Within HSE06@PBE, a freestanding sheet of Ge₂NCl (Pmn2₁, no. 31) (thickness 1 layer) is found to have a calculated minimum vertical band gap of 1.713 eV.

Within DFT (PBEsol), the (101̄0) face of PbCdTe₂ (R3̄m, no. 166) (7.8 Å thick) is found to have a calculated minimum vertical band gap of 0.792 eV.

The (0 0 1) face of RuPdSi₂ (P2₁, no. 4) (4.7 Å thick) was studied in HSE06 hybrid DFT, where its calculated minimum vertical band gap equals 0.805 eV.

Within HSEsol, the (112̄0) face of GeS (R3m, no. 160) (11.3 Å thick) (remark: doubtful: the cells may differ in a second way, such as a distortion that only some of them made, so their differences needn't come from the stated change) is found to have a calculated minimum vertical band gap of 1.194 eV. Measurements on bulk GeS (Pnma) find a smallest direct gap of 1.59 eV (single crystal, 295 K, photoreflectance).

The (1 1 0) face of diamond-cubic Ge (film thickness: 6.1 Å, termination: H) was studied in r2SCAN meta-GGA, where its calculated minimum vertical band gap equals 1.776 eV.

The (1 1 0) face of Pb₂SSe (P4mm, no. 99) (15.3 Å thick) was studied in DFT (PBE), where its calculated minimum vertical band gap equals 0.826 eV. Measurements on bulk PbS0.5Se0.5 (alloy, Fm-3m) find a band gap of 0.33 eV (300 K).

The (0 0 1) face of gamma-LiAlO₂ (4.7 Å thick) was studied in HSE06@PBE, where its calculated minimum vertical band gap equals 5.115 eV.

Within PBE+D3(BJ), a sheet of SnHgSe2 (Cm) (4 layers) is found to have a calculated minimum vertical band gap of 0.813 eV.

The (112̄0) face of HgSnCO (R3m, no. 160) (10.9 Å thick) was studied in r2SCANh, where its calculated minimum vertical band gap equals 1.038 eV.

Within r2SCAN meta-GGA, a freestanding sheet of InS (P6₃/mmc, no. 194) (thickness 1 layer) is found to have a calculated minimum vertical band gap of 2.447 eV. Measurements on bulk InS (orthorhombic, Pnnm) find a smallest direct gap of 2.58 eV (single crystal, 10 K, optical absorption).

Within DFT (PBEsol), the (010) surface of Ga2AlAs2Sb (Imm2) (10.3 Å film) is found to have a calculated minimum vertical band gap of 0.820 eV.

Within DFT (PBE), the (0 1 0) face of GeSi₂N₄ (P2₁/m, no. 11) (7.5 Å thick) is found to have a calculated minimum vertical band gap of 0.948 eV.

The (0001) face of SiGe (R3̄m, no. 166) (film thickness: 19.2 Å, termination: H) was studied in HSE06@PBE, where its calculated minimum vertical band gap equals 1.681 eV.

Within r2SCAN meta-GGA, the (0 0 1) face of diamond cubic Si (film thickness: 5.4 Å, termination: H) is found to have a calculated minimum vertical band gap of 2.276 eV. When bulk Si (Fd-3m) is measured, the smallest direct gap is 3.4 eV (300 K).

Within DFT (PBE), BaBiO2Cl (Cmcm) is found to have a calculated minimum vertical band gap of 3.396 eV. When BaBiO2Cl (Cmcm) is measured, the band gap is 3.71 eV (powder, UV-vis diffuse reflectance).

The (001) surface of ZnSb2O6 (P42/mnm) (9.3 Å film) was studied in PBE+D3(BJ), where its calculated minimum vertical band gap equals 0.818 eV. Measurements on bulk ZnSb2O6 (P42/mnm) find a band gap of 3.31 eV (single crystal, 295 K, UV-vis absorption edge).

KLaTi₂O₆ (I4̄2m, no. 121) was studied in HSE03, where its calculated minimum vertical band gap equals 3.233 eV.

Within DFT (PBE), a (110) film of SnPbS2 (about 12 Å thick ({100} on the underlying cubic axes), with Mg for the outermost Pb) is found to have a calculated minimum vertical band gap of 1.152 eV.

The (1 0 0) face of columbite TiO₂ (4.5 Å thick) was studied in DFT (PBEsol), where its calculated minimum vertical band gap equals 3.136 eV. Experimentally, bulk TiO2 (anatase, I41/amd) has a smallest direct gap of 3.5 eV.

cubic AlN (F4̄3m, no. 216) was studied in r2SCAN+rVV10, where its calculated minimum vertical band gap equals 4.838 eV. In the lab, AlN (F-43m) shows a smallest direct gap of 5.93 eV (film, spectroscopic ellipsometry).

The (0001) face of ilmenite-type ZnSnO₃ (R3̄, no. 148) (14.3 Å thick) was studied in DFT-LDA, where its calculated minimum vertical band gap equals 1.648 eV. In experiments on bulk ZnSnO3 (R-3), the band gap is 3.7 eV (powder, optical absorption).

Within HSE06@PBE, MgCdSTe (P3m1, no. 156) is found to have a calculated minimum vertical band gap of 1.398 eV.

CaMg2Bi2 (P-3m1) was studied in DFT (PBEsol), where its calculated minimum vertical band gap equals 0.502 eV.

Within HSE06 hybrid DFT, a freestanding sheet of ThTe₂I₂ (C2/m, no. 12) (2 layers thick) is found to have a calculated minimum vertical band gap of 1.868 eV.